First-principles data

When CsCl-type MgAg is calculated with rVV10 (remark: without LO-TO splitting), the top optical phonon is 196 cm-1.

We ran DFT-r2SCAN on the Mg-Au-Ag compound Mg2AuAg (space group Fm-3m) and found that its energy of formation is -0.43 eV/atom.

We ran PET-OMat-S (machine-learned potential) on PdNi3SiGe3 (space group Pm) and found that its bulk modulus is 134 GPa.

When Al6PAs5 (space group Pm) (under biaxial strain of -3% in the (001) plane) is calculated with DFT-r2SCAN, the mean electron mass is 0.30 m_e.

When rock-salt lead selenide (space group Fm-3m) (under biaxial strain of +1% in the (111) plane) is calculated with DFT-PBEsol, the lattice constant a is 6.122 Å, the density is 8.288 g/cm³, the mean distance to the nearest neighbour is 3.061 Å, the shortest distance from Se to its first shell of neighbours is 3.061 Å, the longest distance from Se to its first shell of neighbours is 3.061 Å and the strain normal to the (111) plane is -1.092 %. As measured, unstrained PbSe (NaCl type, Fm-3m) has a = 6.15 Å. As measured, unstrained PbSe (clausthalite, Fm-3m) has a density of 8.269 g/cm³ (X-ray).

When β-tin Ge (space group I41/amd) is calculated with DFT-PBE, the calculated band gap is 0.00 eV.

We ran PET-OMAD-S (machine-learned potential) on aluminum indium gallium antimonide (AlInGa2Sb4) (space group Pm) (under biaxial strain of -0.8% in the (001) plane) and found that its volume is 29.8 Å³/atom.

We ran DFT-PBE on ordered W0.75Mo0.25 (space group Pm-3n) and found that its energy of formation is 0.10 eV/atom.

We ran DFT-PBE on MoIrGe (space group P4/nmm) and found that its density of states within about 0.2 eV of the Fermi level is 0.849 states/eV per atom.

When lithium tungsten oxide (LiWO3) (space group R-3c) is calculated with DFT-PBEsol, the density of states within about 0.2 eV of the Fermi level is 0.266 states/eV per atom, the shear modulus (Hill average) is 92.09 GPa, the Young's modulus (Hill average) is 229.7 GPa, the elastic constant C11 is 272.2 GPa, the elastic constant C12 is 49.89 GPa and the elastic constant C13 is 116.8 GPa.

When the Zr-Tl compound ZrTl (space group P4/nmm) is calculated with LDA (VWN), the density of states within about 0.2 eV of the Fermi level is 1.211 states/eV per atom and the mean Fermi velocity is 3.030 10⁵ m/s.

We ran MS2 on rock-salt vanadium carbide (under 20 GPa) and found that its volume is 8.4 Å³/atom. As measured, VC (Fm-3m) at ambient pressure has a volume of 9.14 Å³/atom (diffraction).

We ran DFT-PBEsol on zinc-blende cadmium sulfide (space group F-43m) (uniaxial strain ε = -3% along [001]) and found that its energy relative to the unstrained cell is 1.886 meV/atom and its uniaxial stress, positive in tension is -0.740 GPa.

When Na3PS4 (sodium thiophosphate) (space group I-43m) (uniaxial strain ε = +1.5% along [111]) is calculated with optB88-vdW, the volume is 21.2 Å³/atom. In experiments on unstrained Na3PS4 (P-421c), the volume is 21.44 Å³/atom (300 K, diffraction).

When Fe2BiAsO6 (space group Cmc21) is calculated with PBE+U, the energy of formation is -1.67 eV/atom.

When Al7P3As2Sb2 (space group R3m) (under biaxial strain of -1.5% in the (0001) plane) is calculated with DFT-r2SCAN, the lattice constant a is 3.988 Å, the lattice constant c is 70.23 Å, the density is 3.477 g/cm³, the mean distance to the nearest neighbour is 2.425 Å, the shortest distance from P to its first shell of neighbours is 2.365 Å and the longest distance from P to its first shell of neighbours is 2.417 Å.

We ran DFT-PBE on the Ti-Ni-Al compound TiNiAl2 (space group I4/mmm) and found that its net moment is 0.26 μB/atom.

We ran PET-MAD-S 1.6 (machine-learned potential) on ZrSiTe (space group P4/nmm) (on the lattice of ZrSiSe) and found that its elastic constant C44 is 104.6 GPa, its Poisson's ratio (Hill average) is 0.267, its longitudinal speed of sound in a polycrystal is 5.938 km/s, its transverse speed of sound in a polycrystal is 3.349 km/s and its elastic Debye temperature is 417.3 K.

When a two-dimensional (2D) nanosheet of TaO2 (tantalum dioxide) is calculated with DFT-PBE, the mean distance to the nearest neighbour is 2.086 Å, the height between the outermost atoms is 2.241 Å, the lattice constant a is 3.048 Å and the mean distance from the O site to its 3 nearest neighbours is 2.086 Å.

When niobium tungsten oxide (NbW3O8) (space group Cm) (keeping the NbV3O8 lattice) is calculated with DFT-PBEsol, the mean distance to the nearest neighbour is 1.901 Å and the mean distance from the W site to its first shell of neighbours is 1.973 Å.

We ran DFT-PBE on a two-dimensional (2D) nanosheet of GaS (gallium(II) sulfide) (biaxially strained in plane by +3.6%) and found that its ionization energy is 6.06 eV.

When the W-Pt-Pd compound WPtPd (space group Imm2) (under biaxial strain of -1.2% in the (001) plane) is calculated with PET-OMAD-S (machine-learned potential), the volume is 14.5 Å³/atom.

When Ga2Al2Se3S (space group P3m1) (under 6 GPa) is calculated with PBE+D3(BJ), the change in volume is -11.82 %.

We ran DFT (LDA) on BiVP2Br2 (space group P-6m2) and found that its density of states within about 0.2 eV of the Fermi level is 0.549 states/eV per atom.